When Zn4TeSe3 in R3m is calculated with Boltzmann equation in r2SCAN+rVV10, the coherence fraction κ_C/(κ_P + κ_C) at 300 K from r2SCAN BTE calculations is 2.00 %, the ratio of maximum to minimum directional lattice thermal conductivity at 300 K from the Boltzmann transport equation with the r2SCAN functional is 1.28, the r2SCAN BTE phonon thermal conductivity κ_ph in the direction of poorest heat conduction at 300 K is 10.23 W/(m K), the average phonon linewidth-to-frequency ratio at 300 K from the Boltzmann transport equation with r2SCAN is 1.00 %, the average lattice thermal conductivity at 300 K from the Boltzmann transport equation with r2SCAN is 12.15 W/(m K) and the direction-averaged lattice thermal conductivity κ_L for 20 nm grains at 300 K from dispersion-corrected r2SCAN is 2.96 W/(m K).
We ran Boltzmann equation in r2SCAN+rVV10 on Sn4CaTe5 in #139 and found that its coherence fraction κ_C/(κ_P + κ_C) at 300 K from r2SCAN BTE calculations is 19.38 %, its ratio of maximum to minimum directional lattice thermal conductivity at 300 K from the Boltzmann transport equation with the r2SCAN functional is 2.06, its r2SCAN BTE phonon thermal conductivity κ_ph in the direction of poorest heat conduction at 300 K is 0.84 W/(m K), its average phonon linewidth-to-frequency ratio at 300 K from the Boltzmann transport equation with r2SCAN is 6.56 % and its average κ_lat (r2SCAN+vdW, 300 K) is 1.43 W/(m K).
We ran Boltzmann equation in r2SCAN on AgNa2P in #63 and found that its coherence fraction κ_C/(κ_P + κ_C) at 300 K from r2SCAN BTE calculations is 12.54 %, its ratio of maximum to minimum directional lattice thermal conductivity at 300 K from the Boltzmann transport equation with the r2SCAN functional is 1.31, its r2SCAN BTE phonon thermal conductivity κ_ph in the direction of poorest heat conduction at 300 K is 1.49 W/(m K), its average phonon linewidth-to-frequency ratio at 300 K from the Boltzmann transport equation with r2SCAN is 4.51 % and its average lattice thermal conductivity at 300 K from the Boltzmann transport equation with r2SCAN is 1.66 W/(m K).
When AlInCu2SeS3 in #1 is calculated with Boltzmann equation in r2SCAN, the coherence fraction κ_C/(κ_P + κ_C) at 300 K from r2SCAN BTE calculations is 1.81 %, the ratio of maximum to minimum directional lattice thermal conductivity at 300 K from the Boltzmann transport equation with the r2SCAN functional is 1.11, the r2SCAN BTE phonon thermal conductivity κ_ph in the direction of poorest heat conduction at 300 K is 5.38 W/(m K), the average phonon linewidth-to-frequency ratio at 300 K from the Boltzmann transport equation with r2SCAN is 3.44 % and the average lattice thermal conductivity at 300 K from the Boltzmann transport equation with r2SCAN is 5.64 W/(m K).
We ran Boltzmann equation in r2SCAN on PdSe2 in C2/c and found that its coherence fraction κ_C/(κ_P + κ_C) at 300 K from r2SCAN BTE calculations is 0.72 %, its ratio of maximum to minimum directional lattice thermal conductivity at 300 K from the Boltzmann transport equation with the r2SCAN functional is 2.33, its r2SCAN BTE phonon thermal conductivity κ_ph in the direction of poorest heat conduction at 300 K is 4.92 W/(m K), its average phonon linewidth-to-frequency ratio at 300 K from the Boltzmann transport equation with r2SCAN is 0.63 % and its κ_l,avg at T = 300 K (r²SCAN) is 8.3 W/(m K). Experimentally, PdSe2 (Pbca) has a thermal conductivity of 9.4 W/(m K) (nanostructure, 9.6 nm, in the basal plane, 295 K, suspended thermal bridge).
We ran Boltzmann equation in r2SCAN on Li4V2F9 in P-3c1 and found that its coherence fraction κ_C/(κ_P + κ_C) at 300 K from r2SCAN BTE calculations is 23.19 % and its average phonon linewidth-to-frequency ratio at 300 K from the Boltzmann transport equation with r2SCAN is 4.09 %.
When NaP4N7 in #15 is calculated with Boltzmann equation in r2SCAN, the coherence fraction κ_C/(κ_P + κ_C) at 300 K from r2SCAN BTE calculations is 2.87 %, the ratio of maximum to minimum directional lattice thermal conductivity at 300 K from the Boltzmann transport equation with the r2SCAN functional is 2.66, the minimum over directions of the r2SCAN lattice thermal conductivity (LTC) at 300 K is 10.91 W/(m K), the average phonon linewidth-to-frequency ratio at 300 K from the Boltzmann transport equation with r2SCAN is 0.83 % and the average lattice thermal conductivity at 300 K from the Boltzmann transport equation with r2SCAN is 19.10 W/(m K).
We ran Boltzmann equation in r2SCAN on Ca2Ge7O16 in #117 and found that its coherence fraction κ_C/(κ_P + κ_C) at 300 K from r2SCAN BTE calculations is 23.64 % and its average phonon linewidth-to-frequency ratio at 300 K from the Boltzmann transport equation with r2SCAN is 1.50 %.
We ran Boltzmann equation in r2SCAN+rVV10 on La2TeS2 in P-3m1 and found that its coherence fraction κ_C/(κ_P + κ_C) at 300 K from r2SCAN BTE calculations is 1.00 %, its ratio of maximum to minimum directional lattice thermal conductivity at 300 K from the Boltzmann transport equation with the r2SCAN functional is 1.17, its r2SCAN BTE phonon thermal conductivity κ_ph in the direction of poorest heat conduction at 300 K is 4.65 W/(m K), its average phonon linewidth-to-frequency ratio at 300 K from the Boltzmann transport equation with r2SCAN is 1.30 % and its average κ_lat (r2SCAN+vdW, 300 K) is 4.91 W/(m K).
We ran Boltzmann equation in r2SCAN on SrGe4O9 in P321 and found that its coherence fraction κ_C/(κ_P + κ_C) at 300 K from r2SCAN BTE calculations is 29.26 % and its average phonon linewidth-to-frequency ratio at 300 K from the Boltzmann transport equation with r2SCAN is 2.09 %.
We ran Boltzmann equation in r2SCAN on In3ScS6 in #146 and found that its coherence fraction κ_C/(κ_P + κ_C) at 300 K from r2SCAN BTE calculations is 9.00 %, its ratio of maximum to minimum directional lattice thermal conductivity at 300 K from the Boltzmann transport equation with the r2SCAN functional is 1.19, its r2SCAN BTE phonon thermal conductivity κ_ph in the direction of poorest heat conduction at 300 K is 2.61 W/(m K), its average phonon linewidth-to-frequency ratio at 300 K from the Boltzmann transport equation with r2SCAN is 3.00 % and its κ_l,avg at T = 300 K (r²SCAN) is 2.77 W/(m K).
We ran Boltzmann equation in r2SCAN+rVV10 on In5As3S3 in #25 and found that its coherence fraction κ_C/(κ_P + κ_C) at 300 K from r2SCAN BTE calculations is 2.00 %, its ratio of maximum to minimum directional lattice thermal conductivity at 300 K from the Boltzmann transport equation with the r2SCAN functional is 2.72, its r2SCAN BTE phonon thermal conductivity κ_ph in the direction of poorest heat conduction at 300 K is 2.32 W/(m K), its average phonon linewidth-to-frequency ratio at 300 K from the Boltzmann transport equation with r2SCAN is 1.70 % and its average κ_lat (r2SCAN+vdW, 300 K) is 4 W/(m K).
When Li4GeO4 in #63 is calculated with Boltzmann equation in r2SCAN, the coherence fraction κ_C/(κ_P + κ_C) at 300 K from r2SCAN BTE calculations is 6.00 %, the ratio of maximum to minimum directional lattice thermal conductivity at 300 K from the Boltzmann transport equation with the r2SCAN functional is 1.39, the r2SCAN BTE phonon thermal conductivity κ_ph in the direction of poorest heat conduction at 300 K is 8.90 W/(m K), the average phonon linewidth-to-frequency ratio at 300 K from the Boltzmann transport equation with r2SCAN is 2.00 % and the κ_l,avg at T = 300 K (r²SCAN) is 10.39 W/(m K).
We ran Boltzmann equation in r2SCAN on MgMnTe2 in P-4m2 and found that its coherence fraction κ_C/(κ_P + κ_C) at 300 K from r2SCAN BTE calculations is 0.40 % and its average phonon linewidth-to-frequency ratio at 300 K from the Boltzmann transport equation with r2SCAN is 1.00 %.
When half-Heusler PdLuSb is calculated with Boltzmann equation in r2SCAN, the coherence fraction κ_C/(κ_P + κ_C) at 300 K from r2SCAN BTE calculations is 0.62 %, the ratio of maximum to minimum directional lattice thermal conductivity at 300 K from the Boltzmann transport equation with the r2SCAN functional is 1.00, the r2SCAN BTE phonon thermal conductivity κ_ph in the direction of poorest heat conduction at 300 K is 7.79 W/(m K), the average phonon linewidth-to-frequency ratio at 300 K from the Boltzmann transport equation with r2SCAN is 0.80 % and the κ_l,avg at T = 300 K (r²SCAN) is 7.79 W/(m K).
When In2MgCu2S5 in #8 is calculated with Boltzmann equation in r2SCAN, the coherence fraction κ_C/(κ_P + κ_C) at 300 K from r2SCAN BTE calculations is 2.57 %, the ratio of maximum to minimum directional lattice thermal conductivity at 300 K from the Boltzmann transport equation with the r2SCAN functional is 1.23, the r2SCAN BTE phonon thermal conductivity κ_ph in the direction of poorest heat conduction at 300 K is 5.17 W/(m K), the average phonon linewidth-to-frequency ratio at 300 K from the Boltzmann transport equation with r2SCAN is 2.93 % and the κ_l,avg at T = 300 K (r²SCAN) is 5.6 W/(m K).
When Al4SiC4 in #186 is calculated with Boltzmann equation in r2SCAN, the coherence fraction κ_C/(κ_P + κ_C) at 300 K from r2SCAN BTE calculations is 1.18 %, the ratio of maximum to minimum directional lattice thermal conductivity at 300 K from the Boltzmann transport equation with the r2SCAN functional is 1.60, the r2SCAN BTE phonon thermal conductivity κ_ph in the direction of poorest heat conduction at 300 K is 20.23 W/(m K), the average phonon linewidth-to-frequency ratio at 300 K from the Boltzmann transport equation with r2SCAN is 0.89 %, the average lattice thermal conductivity at 300 K from the Boltzmann transport equation with r2SCAN is 28.27 W/(m K) and the isotropically averaged lattice contribution to the thermal conductivity for a crystallite size of 20 nm at 300 K (DFT, r2SCAN) is 9.54 W/(m K).
We ran Boltzmann equation in r2SCAN on tapiolite Ta2FeO6 and found that its coherence fraction κ_C/(κ_P + κ_C) at 300 K from r2SCAN BTE calculations is 10.82 % and its r2SCAN average phonon linewidth-to-frequency ratio at 300 K is 3.2 %.
We ran Boltzmann equation in r2SCAN on GaZn2CuS4 in #121 and found that its coherence fraction κ_C/(κ_P + κ_C) at 300 K from r2SCAN BTE calculations is 1.34 %, its ratio of maximum to minimum directional lattice thermal conductivity at 300 K from the Boltzmann transport equation with the r2SCAN functional is 1.06, its r2SCAN BTE phonon thermal conductivity κ_ph in the direction of poorest heat conduction at 300 K is 15.87 W/(m K), its average phonon linewidth-to-frequency ratio at 300 K from the Boltzmann transport equation with r2SCAN is 2.29 % and its average lattice thermal conductivity at 300 K from the Boltzmann transport equation with r2SCAN is 16.18 W/(m K).
When AlAsO3 in #148 is calculated with Boltzmann equation in r2SCAN+D4, the coherence fraction κ_C/(κ_P + κ_C) at 300 K from r2SCAN BTE calculations is 0.82 %, the average lattice thermal conductivity at 300 K from the Boltzmann transport equation with r2SCAN is 40.03 W/(m K) and the average frequency-normalised phonon broadening at 300 K from r2SCAN including dispersion interactions is 0.9 %.
We ran Boltzmann equation in r2SCAN on β-Mg3As2 in #164 and found that its coherence fraction κ_C/(κ_P + κ_C) at 300 K from r2SCAN BTE calculations is 10.61 %, its ratio of maximum to minimum directional lattice thermal conductivity at 300 K from the Boltzmann transport equation with the r2SCAN functional is 1.13, its r2SCAN BTE phonon thermal conductivity κ_ph in the direction of poorest heat conduction at 300 K is 1.89 W/(m K), its average phonon linewidth-to-frequency ratio at 300 K from the Boltzmann transport equation with r2SCAN is 4.69 %, its average lattice thermal conductivity at 300 K from the Boltzmann transport equation with r2SCAN is 1.97 W/(m K) and its isotropically averaged lattice contribution to the thermal conductivity for a crystallite size of 20 nm at 300 K (DFT, r2SCAN) is 1.26 W/(m K).
We ran Boltzmann equation in r2SCAN on chalcopyrite SnCdP2 and found that its coherence fraction κ_C/(κ_P + κ_C) at 300 K from r2SCAN BTE calculations is 0.60 %, its ratio of maximum to minimum directional lattice thermal conductivity at 300 K from the Boltzmann transport equation with the r2SCAN functional is 1.04, its r2SCAN BTE phonon thermal conductivity κ_ph in the direction of poorest heat conduction at 300 K is 16.97 W/(m K), its average phonon linewidth-to-frequency ratio at 300 K from the Boltzmann transport equation with r2SCAN is 0.48 % and its κ_l,avg at T = 300 K (r²SCAN) is 17.2 W/(m K). Experimentally, it has a thermal conductivity of 14 W/(m K) (chalcopyrite, 300 K).
We ran Boltzmann equation in r2SCAN on MgK2Te2 in #72 and found that its coherence fraction κ_C/(κ_P + κ_C) at 300 K from r2SCAN BTE calculations is 10.82 %, its ratio of maximum to minimum directional lattice thermal conductivity at 300 K from the Boltzmann transport equation with the r2SCAN functional is 2.14, its r2SCAN BTE phonon thermal conductivity κ_ph in the direction of poorest heat conduction at 300 K is 0.54 W/(m K), its average phonon linewidth-to-frequency ratio at 300 K from the Boltzmann transport equation with r2SCAN is 3.61 % and its κ_l,avg at T = 300 K (r²SCAN) is 0.811 W/(m K).
When Zn2AsI in #122 is calculated with Boltzmann equation in r2SCAN, the coherence fraction κ_C/(κ_P + κ_C) at 300 K from r2SCAN BTE calculations is 20.45 %, the ratio of maximum to minimum directional lattice thermal conductivity at 300 K from the Boltzmann transport equation with the r2SCAN functional is 1.18, the r2SCAN BTE phonon thermal conductivity κ_ph in the direction of poorest heat conduction at 300 K is 0.82 W/(m K), the average phonon linewidth-to-frequency ratio at 300 K from the Boltzmann transport equation with r2SCAN is 5.74 % and the average lattice thermal conductivity at 300 K from the Boltzmann transport equation with r2SCAN is 0.87 W/(m K).
We ran Boltzmann equation in r2SCAN+rVV10 on GaZnPS in #160 and found that its coherence fraction κ_C/(κ_P + κ_C) at 300 K from r2SCAN BTE calculations is 0.31 %, its ratio of maximum to minimum directional lattice thermal conductivity at 300 K from the Boltzmann transport equation with the r2SCAN functional is 1.07, its r2SCAN BTE phonon thermal conductivity κ_ph in the direction of poorest heat conduction at 300 K is 33.13 W/(m K), its average phonon linewidth-to-frequency ratio at 300 K from the Boltzmann transport equation with r2SCAN is 1.16 % and its average lattice thermal conductivity at 300 K from the Boltzmann transport equation with r2SCAN is 33.91 W/(m K).
When BaTe3 in #113 is calculated with Boltzmann equation in r2SCAN+rVV10, the coherence fraction κ_C/(κ_P + κ_C) at 300 K from r2SCAN BTE calculations is 10.38 %, the ratio of maximum to minimum directional lattice thermal conductivity at 300 K from the Boltzmann transport equation with the r2SCAN functional is 1.25, the r2SCAN BTE phonon thermal conductivity κ_ph in the direction of poorest heat conduction at 300 K is 0.77 W/(m K), the average phonon linewidth-to-frequency ratio at 300 K from the Boltzmann transport equation with r2SCAN is 2.82 % and the average lattice thermal conductivity at 300 K from the Boltzmann transport equation with r2SCAN is 0.84 W/(m K).
We ran Boltzmann equation in r2SCAN on In4Ti8BN3 in #164 and found that its coherence fraction κ_C/(κ_P + κ_C) at 300 K from r2SCAN BTE calculations is 0.73 % and its r2SCAN average phonon linewidth-to-frequency ratio at 300 K is 0.7 %.
When Sc6MoO12 in R-3 is calculated with Boltzmann equation in r2SCAN, the coherence fraction κ_C/(κ_P + κ_C) at 300 K from r2SCAN BTE calculations is 19.16 %, the ratio of maximum to minimum directional lattice thermal conductivity at 300 K from the Boltzmann transport equation with the r2SCAN functional is 1.34, the r2SCAN BTE phonon thermal conductivity κ_ph in the direction of poorest heat conduction at 300 K is 4.32 W/(m K), the r2SCAN average phonon linewidth-to-frequency ratio at 300 K is 3.4 % and the average lattice thermal conductivity at 300 K from the Boltzmann transport equation with r2SCAN is 4.80 W/(m K).
We ran Boltzmann equation in r2SCAN+rVV10 on zinc-blende BeTe and found that its coherence fraction κ_C/(κ_P + κ_C) at 300 K from r2SCAN BTE calculations is 0.26 %, its ratio of maximum to minimum directional lattice thermal conductivity at 300 K from the Boltzmann transport equation with the r2SCAN functional is 1.00, its r2SCAN BTE phonon thermal conductivity κ_ph in the direction of poorest heat conduction at 300 K is 83.41 W/(m K), its average phonon linewidth-to-frequency ratio at 300 K from the Boltzmann transport equation with r2SCAN is 0.20 % and its average κ_lat (r2SCAN+vdW, 300 K) is 83.41 W/(m K).
We ran Boltzmann equation in r2SCAN+rVV10 on ordered InSe0.75S0.25 in #186 and found that its coherence fraction κ_C/(κ_P + κ_C) at 300 K from r2SCAN BTE calculations is 1.00 %, its ratio of maximum to minimum directional lattice thermal conductivity at 300 K from the Boltzmann transport equation with the r2SCAN functional is 13.12, its r2SCAN BTE phonon thermal conductivity κ_ph in the direction of poorest heat conduction at 300 K is 0.85 W/(m K), its average phonon linewidth-to-frequency ratio at 300 K from the Boltzmann transport equation with r2SCAN is 0.80 % and its average lattice thermal conductivity at 300 K from the Boltzmann transport equation with r2SCAN is 7.68 W/(m K).
When IrMnBr6 in #12 is calculated with Boltzmann equation in r2SCAN+rVV10 (remark: relaxed again into space group P-31m, with a volume 8% smaller than its try's), the coherence fraction κ_C/(κ_P + κ_C) at 300 K from r2SCAN BTE calculations is 4.00 %.
When CuY2Ge4O12 in #2 is calculated with Boltzmann equation in r2SCAN, the coherence fraction κ_C/(κ_P + κ_C) at 300 K from r2SCAN BTE calculations is 11.17 % and the average phonon linewidth-to-frequency ratio at 300 K from the Boltzmann transport equation with r2SCAN is 2.13 %.